Simulation summary

orthorhombic FeTaP(210) surface (Pnma), ISPIN = 1 by r2SCAN+rVV10 -> surface formation energy 2.76 J/m2
LaY5NiCuGe4 (P2/c) by r²SCAN -> volume per atom 23.0 Å^3/atom
InZr4N5 (I4/m) by r²SCAN -> shear modulus 136 GPa, Young modulus 343 GPa
orthorhombic MoTa2O8 (Cmcm), element: Mo by PBEsol+U+V (U and V by linear response) -> DFT+U+V bandgap E_g (PBEsol functional) 2.02 eV
Ge (Cmmm) by a learned potential, on a structure that the potential relaxed and DFT didn't -> V_MLIP (MLIP-relaxed geometry, not DFT-relaxed) 22.76 Å^3/atom, energy of formation ΔE_f from a machine-learned interatomic potential at the geometry optimized with that potential rather than DFT 0.093 eV per atom, ML-potential decomposition energy (negative if stable, structure relaxed by the potential and not by DFT) 93 meV atom⁻¹; vs experimental value: Ge (Fd-3m): volume 22.63 Å³/atom (diffraction)
monoclinic CdCu2GeSe3S (Cm) by r²SCAN -> theoretical density 5.43 g/cm^3, decomposition energy (negative if stable) 9 meV atom⁻¹, energy of cohesion 3.35 eV per atom
rhombohedral AgCuPd2 (R-3m) by r²SCAN -> E_form -0.07 eV per atom
monoclinic Bi2Ba8O11(100) surface (P21/c) by RPBE (remark: relaxed again to a volume 9% larger than its try's) -> H2O adsorption energy using the revised PBE functional of Hammer, Hansen and Nørskov -0.63 eV
K3Y3AgMg4GaSe3S9 (P1), P on S's site by the study of a defect (r2SCAN, against HSE06's band edges) -> formation energy of the defect with the Fermi level at mid-gap, under growth conditions that favour it 2.16 eV
hexagonal GaTa3C2(0001) surface (P63/mmc) by r²SCAN -> molecular H2O adsorption energy (DFT, r2SCAN) -0.76 eV
orthorhombic Nb2N3(100) surface (Pnma), slab: large by BEEF-vdW, on RPBE's structures -> ΔE_ads of O* (DFT, BEEF-vdW) 0.50 eV
trigonal LuNaF4 (P3) by HSE -> calculated electronic band gap 9.73 eV
trigonal Ca3Ga3Ge2TaO14 (P321), hydrogen at an interstitial site (H_{i}) by derived from HSE06, and from the study of a defect (r2SCAN, against HSE06's band edges) -> H⁺ formation energy at the hydrogen donor level 1.56 eV
tetragonal IrKSb (P4/nmm) by r2SCAN+rVV10 -> K_0 23 GPa
tetragonal Sn3Co8Mn3BaAs2 (P4/mmm) by r²SCAN -> surface energy γ of the lowest-energy face in its most stable termination 0.62 J/m2, electron work function for the energetically most favorable surface orientation and termination 1.15 eV
CuAlMo2O8 (P-1) by r²SCAN -> E_form -2.11 eV per atom